With r2SCAN meta-GGA, we obtain for Zn3Hg2Se3Te2 (space group Cm) an atomic volume of 27.5 Å³ per atom.

With GW (G0W0 from PBEsol), we obtain for NbRb3O4 (space group I-42m) a calculated E_g (direct) of 5.100 eV.

With r²SCAN+D3(BJ), we obtain for C4H9NO4Se (space group Pc) ((001) in-plane biaxial strain of +1.6%) (remark: doubtful: the cell may not be fully relaxed) an electron effective mass m* of 2.36 m0.

With r²SCAN+D3(BJ), we obtain for Te2BiAsCl2 (space group Cm) a heat of formation of -0.55 eV atom⁻¹.

With PET-OMAD-S (machine-learned potential), we obtain for scandium digermanide (space group Cmcm) an atomic volume of 17.7 Å³ per atom.

With DFT (PBEsol), we obtain for Mn2FeS4 (space group C2/m) a mass density of 5.494 g/cm³, a mean distance to the closest neighbouring atom of 2.215 Å, an a of 11.10 Å, a length of lattice vector b of 3.188 Å, a c of 5.557 Å and a conventional unit-cell parameter β of 115.4 °.

With AM05, we obtain for Co2NbTaSi4 (space group P-4m2) an atomic volume of 13.0 Å³ per atom.

With HSE06 hybrid DFT, we obtain for Sc2HfLa6 (space group C2/m) (C2/m configuration, 67% heteroatomic pairs) (remark: doubtful: it includes the strain energy of another functional's geometry) an energy per atom referenced to the Immm atomic arrangement of 3.362 meV atom⁻¹.

With DFT (PBEsol), we obtain for ZnO2 (space group Pa-3) a bulk modulus B of 159 GPa. When ZnO2 (Pa-3) is measured, the bulk modulus is 174 GPa (nanostructure, compression to 36 GPa at room temperature).

Calculations on ZnNi7 (space group Fm-3m) with DFT-LDA (remark: doubtful: it includes the strain energy of another functional's geometry) yield a heat of formation of -0.07 eV atom⁻¹.

With MACE-MPA-0 (machine-learned potential), we obtain for Ni3Co7 (space group C2/m) a heat of formation of 0.00 eV atom⁻¹.

With SCAN, we obtain for cesium tetrafluoroargentate(III) (space group P4/mmm) a DOS within ~0.2 eV of E_F of 0.200 states/eV per atom.